First-principles data

Q: What does DFT (PBE) give for a (010)-oriented PdTeSe surface in P21/c (12.8 Å film)?
A: The surface energy is 0.30 J/m2.

Q: What does HSE06@PBE give for orthorhombic SnSe in Pnma (remark: doubtful: the step to a band edge, which was taken from another method's bands, may not hold here)?
A: The calculated band gap is 1.07 eV.
In the lab, it shows a band gap of 0.9 eV (approximate).

Q: What does DFT (PBEsol) give for a (100)-oriented CoIrGe2 surface in P21 (4.7 Å film)?
A: The surface energy is 1.33 J/m2.

Q: What does DFT (r2SCAN) give for a two-dimensional (2D) nanosheet of Hf3Se5Te?
A: The electron affinity is 4.87 eV.

Q: What does DFT-LDA give for a (100)-oriented RuB2 surface in Pmmn (5.7 Å film) (remark: doubtful: it includes the strain energy of another functional's geometry)?
A: The surface energy is 3.32 J/m2.

Task: estimate the PET-MAD-S 1.6 (machine-learned potential) result for a neutral vacancy on the Te sublattice (V_Te) in Ga2S2Te in I41md (40-atom cell, from the pure elements).
Answer: formation energy 2.48 eV

Task: estimate the PET-OMat-S (machine-learned potential) result for the (010) surface of CoNiCu in Imm2 (9.0 Å film).
Answer: surface energy 2.17 J/m2

Q: What does DFT (r2SCAN) give for a (110)-oriented ordered Mg0.5Cd0.5 surface in Pmma (6.9 Å film)?
A: The work function is 3.94 eV.

Task: estimate the DFT (PBEsol) result for a (11-20)-oriented 15R-ZnS surface (7.6 Å film).
Answer: mean distance to the nearest neighbour 2.260 Å, distance between the film's outermost nuclei 6.025 Å and shortest distance between two atoms 2.236 Å

Q: What does DFT (r2SCAN) give for a (110)-oriented zinc blende MgSe surface in F-43m (6.3 Å film)?
A: The ionization potential is 6.13 eV.

Task: estimate the HSE06@PBE result for a (0001)-oriented ordered Si0.5Ge0.5 surface in R-3m (19.2 Å film, hydrogen-capped).
Answer: calculated band gap 1.38 eV
Measurements on Si0.5Ge0.5 (alloy, amorphous) find an optical gap of 1.43 eV (film, hydrogenated a-Si,Ge:H, about 50 at.% Ge, magnetron sputtered, Tauc plot).

Q: What does DFT-LDA give for a (110)-oriented chalcopyrite AlAgSe2 surface in I-42d (8.4 Å film)?
A: The surface energy is 0.49 J/m2.

Q: What does DFT (PBEsol) give for neutral antisite Sb on the P sublattice (Sb_P) (site 3 of 3) in Ga6P3AsSb2 in Pm (24-atom cell)?
A: The mean outward shift of the defect site's first shell of neighbours is 0.172 Å and the largest shift of a host atom is 0.224 Å.

Q: What does PBEsol+D3(BJ) give for the (0001) surface of Ti2O3 in R-3c (4.6 Å film)?
A: The surface energy is 1.84 J/m2.

Task: estimate the DFT (PBEsol) result for Li4Ge2Se5S in P1 (remark: doubtful: it includes the strain energy of another functional's geometry).
Answer: energy of mixing from Li2GeS3 and Li2GeSe3 in the Cc structure 10.06 meV/atom

Q: What does DFT (PBEsol) give for a (100)-oriented NiPdSi2 surface in Pmn21 (5.1 Å film)?
A: The surface energy is 1.72 J/m2.

Task: estimate the hybrid DFT (HSE06) result for a (0001)-oriented 4H-Ge surface in P63/mmc (6.6 Å film, hydrogen-capped).
Answer: ionization potential 4.99 eV

Task: estimate the DFT (r2SCAN) result for As substituting for N (site 1 of 6) in InGa5N6 in P3m1 (1 in 18).
Answer: substitution energy 2.53 eV

Q: What does DFT-LDA give for 2H-InAs (remark: doubtful: it includes the strain energy of another functional's geometry)?
A: The formation energy is -0.17 eV/atom.
Measurements on InAs (F-43m) find a formation enthalpy of -58.6 kJ/mol (298 K).

Task: estimate the DFT (PBEsol) result for NaKTe in Pnma.
Answer: volume 33.0 Å³/atom
In the lab, it shows a volume of 33.78 Å³/atom (diffraction).

Q: What does MACE-MPA-0 (machine-learned potential) give for a neutral vacancy on the Ta sublattice (V_Ta) in Ta2O5 in Cmmm (28-atom cell, Ta-rich)?
A: The formation energy is 13.10 eV.

Q: What does DFT (r2SCAN) give for a (001)-oriented pyrite-type NiS2 surface in Pa-3 (11.0 Å film)?
A: The density of states within about 0.2 eV of the Fermi level is 0.665 states/eV per atom.

Task: estimate the DFT (r2SCAN) result for Ta substituting for Ca in CaCu5 in P6/mmm (16.7% Ta).
Answer: density of states within about 0.4 eV of the Fermi level 0.434 states/eV per atom

Q: What does DFT (r2SCAN) give for the (11-20) surface of In3NP2 in P3m1 (7.9 Å film)?
A: The ionization potential is 5.40 eV.